Compound & Space group & Case & Method & Remark & Result & expt. \\
\hline
BaYCu2O5 & P4/mmm & neutral Cu vacancy, 36-atom cell & PBE & - & average DOS within approximately ±0.4 eV of the Fermi level 0.484 states/eV per atom & - \\
xenotime YPO$_4$ (110) & - & 12.2 Å thick film & PBEsol & - & theoretical minimum vertical band gap 4.938 eV & bulk YPO4 (I41/amd): optical gap = 8.55 eV (powder, 7 K, exciton peak in VUV luminescence excitation spectrum) \\
AlAs & - & (110) film, about 14 Å thick, with Sb for the outermost As & revTPSS & - & conduction band minimum below the vacuum level 4.46 eV & - \\
WSiO$_4$ (110) & I4$_1$md & 4.3 Å thick film & PBEsol & - & average distance from each atom to its closest neighbor 1.727 Å; slab thickness between the outermost nuclei 4.322 Å; minimum interatomic distance 1.645 Å & - \\
half-Heusler MnPtSb & - & - & PBEsol & - & a-axis lattice constant 6.140 Å & a = 6.201 Å (C1b, bulk) \\
ordered Mg$_{0.5}$Zn$_{0.5}$O & Pmc2$_1$ & Ag-for-Mg substitution (AgMg), on 1 of 8 sublattice sites & vdW-DF-C09 & doubtful: it includes the strain energy of another functional's geometry & ΔE$_{sub}$ 6.55 eV & - \\
MgAl3 & P63/mmc & - & MEAM (force field) & - & volume per atom 18.2 Å3/atom & - \\
ordered NiGe$_{0.5}$Si$_{0.5}$ & Pmc2$_1$ & - & PET-OMat-S (machine-learned potential) & - & E$_{form}$ -0.36 eV/atom & - \\